Calculated properties

HSE06 hybrid DFT gives Cs3CoFe3O8 (P3m1) an atomic volume of 20 A^3/atom.

r2SCAN+rVV10 predicts that VMnSe$_{3}$F (C2/m) has an atomic volume of 19 A^3/atom.

r2SCAN meta-GGA predicts that Li3GeS2 (P-3m1) has an atomic volume of 18 A^3/atom.

r2SCAN+rVV10 gives Cr2SiBi (P-1) an atomic volume of 18 A^3/atom.

r2SCAN+rVV10 gives HfLa$_{2}$O$_{4}$ (Pbam) an atomic volume of 15 A^3/atom.

r2SCAN+rVV10 predicts that ZnInAlAs2Te (Cm) has an atomic volume of 26 A^3/atom.

r2SCAN meta-GGA gives Sc$_{4}$CS$_{4}$ (P$\bar{1}$) an atomic volume of 18 A^3/atom.

r2SCAN+U gives Cr$_{5}$O$_{12}$ (Pbcn) an atomic volume of 14 A^3/atom.

r2SCANh gives Ruddlesden–Popper Sr3Ti2O7 (I4/mmm) an atomic volume of 13 A^3/atom. Experiment gives it a volume of 12.92 Å³/atom (diffraction).

r2SCAN meta-GGA gives Cu$_{3}$Pd$_{4}$Ni (Im$\bar{3}$m) an atomic volume of 13 A^3/atom.

r2SCAN meta-GGA predicts that ZnNbF6 (I4/m) has an atomic volume of 14 A^3/atom.

r2SCAN+rVV10 gives Zr$_{10}$O$_{14}$N$_{2}$Se$_{3}$ (I$\bar{4}$m2) an atomic volume of 13 A^3/atom.

r2SCAN meta-GGA predicts that Ca$_{2}$SiO$_{4}$ (Fd$\bar{3}$m) has an atomic volume of 12 A^3/atom. Experiment gives Ca2SiO4 (P21/c) a volume of 12.24 Å³/atom (diffraction).

r2SCAN meta-GGA predicts that Ca2C3 (C2/m) has an atomic volume of 15 A^3/atom.

r2SCAN meta-GGA gives PdCu$_{2}$GeO$_{5}$ (Pmma) an atomic volume of 13 A^3/atom.

r2SCAN meta-GGA gives Al$_{2}$Ge$_{2}$O$_{7}$ (C2/c) an atomic volume of 11 A^3/atom. In experiments on it, the volume is 11.39 Å³/atom (diffraction).

r2SCAN+rVV10 predicts that Mg$_{3}$NTe$_{2}$ (Cm) has an atomic volume of 25 A^3/atom.

HSE06 hybrid DFT gives NiCa$_{4}$O$_{5}$ (Pmc2$_{1}$) an atomic volume of 13 A^3/atom.

r2SCAN+D4 predicts that Ag$_{2}$Ti (P6/mmm) has an atomic volume of 17 A^3/atom.

r2SCAN meta-GGA predicts that Ca2Al5F19 (P21/m) has an atomic volume of 11 A^3/atom.

r2SCAN meta-GGA gives TcHo$_{4}$Rb$_{4}$Ge (P$\bar{1}$) an atomic volume of 48 A^3/atom.

HSE06 hybrid DFT predicts that BeGaAsTe (R3m) has an atomic volume of 23 A^3/atom.

r2SCAN meta-GGA gives NbCuO$_{4}$ (P2$_{1}$/c) an atomic volume of 11 A^3/atom.

r2SCAN meta-GGA gives Nb3N5 (Pnma) (no spin) an atomic volume of 13 A^3/atom.

r2SCAN meta-GGA predicts that GaSc$_{2}$O$_{4}$ (C2/c) has an atomic volume of 13 A^3/atom.

r2SCAN+rVV10 predicts that WSnO$_{3}$ (P$\bar{6}$) has an atomic volume of 14 A^3/atom.

r2SCAN+U+rVV10 predicts that NbCrO$_{5}$ (P2$_{1}$) has an atomic volume of 12 A^3/atom.

r2SCAN meta-GGA predicts that Ni$_{2}$FeCr (I4/mmm) has an atomic volume of 11 A^3/atom.

r2SCAN+rVV10 gives MgNi4S5 (I4/mmm) an atomic volume of 15 A^3/atom.

HSE06 hybrid DFT predicts that IrLuO$_{4}$ (Pnnm) has an atomic volume of 13 A^3/atom.

r2SCAN+U gives RuAl$_{2}$O$_{5}$ (C2/c) an atomic volume of 10 A^3/atom.

r2SCAN meta-GGA gives Cr$_{6}$Ca$_{4}$Sr$_{6}$LiO$_{26}$ (P$\bar{3}$) an atomic volume of 14 A^3/atom.